Simulation summary

Q: What does LDA give for ramsdellite TiO2 [Pnma] (+2.4% biaxial strain in the (100) plane)?
A: The calculated E_gap is 2.42 eV.
In the lab, unstrained TiO2 (anatase, I41/amd) shows a band gap of 3.23 eV.

Q: What does PBEsol give for rhombohedral Nb2Mo3 [R-3m] (at 6 GPa)?
A: The calculated E_gap is 0.00 eV.

Task: estimate the HISS+SOC result for orthorhombic ordered Sn0.75Si0.25O2 [Cmmm].
Answer: calculated E_gap 4.80 eV

Q: What does HSE06 give for tetragonal ScNbO4 [I4_1/a]?
A: The calculated E_gap is 5.05 eV.
Experimentally, ScNbO4 (monoclinic wolframite-type, P2/c) has a band gap of 4.8 eV (powder, UV-vis diffuse reflectance).

Task: estimate the HSE12s result for tetragonal RhCu4 [I4/m].
Answer: calculated E_gap 0.00 eV

Q: What does GW (G0W0@LDA) give for fluorite-type SrCl2 [Fm-3m] (+1.2% biaxial strain in the (111) plane)?
A: The calculated E_gap is 7.55 eV.
As measured, unstrained SrCl2 (Fm-3m) has a band gap of 7.5 eV.

Q: What does BEEF-vdW give for rhombohedral BiInTe2 [R-3m]?
A: The calculated E_gap is 0.00 eV.

Task: estimate the PBEsol result for monoclinic LuH2S2Cl [P2_1/m].
Answer: calculated E_gap 2.01 eV

Task: estimate the RS-DDH result for rhombohedral In5Ga2P5As2 [R3m] (-0.75% biaxial strain in the (0001) plane).
Answer: calculated E_gap 0.74 eV

Q: What does GW (G0W0@HSE06) give for triclinic NBrCl [P-1] (+2.4% biaxial strain in the (100) plane, other dimensions held)?
A: The calculated E_gap is 5.02 eV.

Q: What does optB88-vdW give for LuMoO4Cl [P-1] (+1% biaxial strain in the (001) plane)?
A: The calculated E_gap is 2.74 eV.

Task: estimate the LDA result for TaCu2Al [P4mm].
Answer: calculated E_gap 0.00 eV

Q: What does PBEsol+SOC give for orthorhombic Hf2RuN [Immm]?
A: The calculated E_gap is 0.00 eV.

Task: estimate the HISS result for tetragonal Ti3Ni2Ga [P4/mmm].
Answer: calculated E_gap 0.00 eV

Task: estimate the LDA result for tetragonal RuCuSn [P4/nmm].
Answer: calculated E_gap 0.00 eV

Q: What does vdW-DF3-opt2 give for Hf3W2 [R-3m]?
A: The calculated E_gap is 0.00 eV.

Task: estimate the r²SCAN result for tetragonal Ir3InAl2 [P4/mmm].
Answer: calculated E_gap 0.00 eV

Q: What does vdW-DF3-opt1 give for monoclinic Cs2CaCd2S4 [C2/m]?
A: The calculated E_gap is 1.83 eV.

Task: estimate the LDA result for rhombohedral ordered Cd0.2Hg0.6Zn0.2Te [R3m].
Answer: calculated E_gap 0.00 eV

Q: What does mBJ give for tetragonal ScY4N5 [I4/m] (on the lattice of ScIn4N5)?
A: The calculated E_gap is 0.86 eV.

Q: What does HISS give for Zr6MoW3 [Amm2]?
A: The calculated E_gap is 0.00 eV.

Q: What does MN15 give for rhombohedral ordered Cd0.8Hg0.2S0.2Se0.8 [R3m]?
A: The calculated E_gap is 2.03 eV.

Task: estimate the revPBE0 result for tetragonal Tl2NaInF6 [I4/m].
Answer: calculated E_gap 6.37 eV

Q: What does HSE06 give for monoclinic LaAuSe2 [C2/m] (-3% biaxial strain in the (001) plane, other dimensions held)?
A: The calculated E_gap is 1.76 eV.